Simulation summary

1. monoclinic Ge8SSe2Te5 in Pm, #6, Sn dopant on a Ge site (site 8 of 8), on 1 of 16 sublattice sites: DFT-PBEsol (remark: doubtful: it relaxed to a cell whose proportions differ from the given one's by over 8%) calculated largest spacing between adjacent energy levels near the Fermi level 0.228 eV, calculated highest occupied to lowest unoccupied eigenvalue gap 0.228 eV
2. tetragonal GeSe2 in I-42d, #122, C dopant on a Ge site, on 1 of 10 sublattice sites: r2SCAN+D3(BJ) calculated largest spacing between adjacent energy levels near the Fermi level 1.786 eV, calculated highest occupied to lowest unoccupied eigenvalue gap 1.786 eV; vs expt.: undoped GeSe2 (amorphous): optical gap 2.18 eV (298 K, Tauc gap)
3. Mg2CdSe3 in Cc, P substituting for Se (site 2 of 3), 1 in 18: DFT-HSE06 calculated largest spacing between adjacent energy levels near the Fermi level 1.488 eV, calculated highest occupied to lowest unoccupied eigenvalue gap 1.093 eV, net μ_spin per cell 1 Bohr magnetons, max. atomic spin moment ms 0.310 Bohr magnetons
4. triclinic MgHgSe2 in P1, #1, neutral Se vacancy (site 2 of 4), 32-atom simulation cell: DFT-HSE06 calculated largest spacing between adjacent energy levels near the Fermi level 1.884 eV, calculated highest occupied to lowest unoccupied eigenvalue gap 1.884 eV
5. ilmenite CdSnO3 in R-3, Cu substituting for Sn, 1 in 8: DD-RSH-CAM calculated largest spacing between adjacent energy levels near the Fermi level 2.691 eV, calculated highest occupied to lowest unoccupied eigenvalue gap 0.000 eV, net μ_spin per cell 1 Bohr magnetons, max. atomic spin moment ms 1.391 Bohr magnetons; vs expt.: undoped CdSnO3 (ilmenite, R-3): band gap 3.07 eV
6. fergusonite YNbO4 in C2/c, #15, Ag dopant on an Y site, on 1 of 8 sublattice sites: DFT-PBEsol calculated largest spacing between adjacent energy levels near the Fermi level 2.897 eV, calculated highest occupied to lowest unoccupied eigenvalue gap 0.327 eV; vs expt.: undoped YNbO4 (monoclinic fergusonite, C2/c): band gap 4.56 eV (powder, 300 K, diffuse reflectance)
7. SnGeSe4, nanosheet: EV93 calculated largest spacing between adjacent energy levels near the Fermi level 0.686 eV, calculated highest occupied to lowest unoccupied eigenvalue gap 0.686 eV
8. orthorhombic MgZn2S2Te in Imm2, #44: DD-RSH-CAM calculated largest spacing between adjacent energy levels near the Fermi level 2.504 eV, calculated highest occupied to lowest unoccupied eigenvalue gap 2.504 eV
9. tetragonal MgAg2TiSe4 in I-4, #82: DFT-HSE06 calculated largest spacing between adjacent energy levels near the Fermi level 2.045 eV, calculated highest occupied to lowest unoccupied eigenvalue gap 2.045 eV
10. tetragonal MgSnSb2 in I-42d, #122, Ga dopant on a Sn site, on 1 of 10 sublattice sites: mBJ calculated largest spacing between adjacent energy levels near the Fermi level 0.906 eV, calculated highest occupied to lowest unoccupied eigenvalue gap 0.000 eV
11. Na2NiFeF7 in Imma: DFT-HSE06 (remark: not the ground state) calculated largest spacing between adjacent energy levels near the Fermi level 3.430 eV, calculated highest occupied to lowest unoccupied eigenvalue gap 3.430 eV, max. atomic spin moment ms 4.274 Bohr magnetons; vs expt.: ordered moment 4.93 μB (for Fe, 4.2 K, neutron powder diffraction)
12. Ga2TeSe in P-1, neutral Se-on-Ga antisite (site 4 of 4), 32-atom cell: HSE06+D3(BJ) calculated largest spacing between adjacent energy levels near the Fermi level 0.747 eV, calculated highest occupied to lowest unoccupied eigenvalue gap 0.747 eV, net μ_spin per cell 1 Bohr magnetons, max. atomic spin moment ms 0.380 Bohr magnetons; vs expt.: GaTe0.5Se0.5 (alloy, monoclinic, C2/m): band gap 1.8 eV (nanostructure, photoluminescence)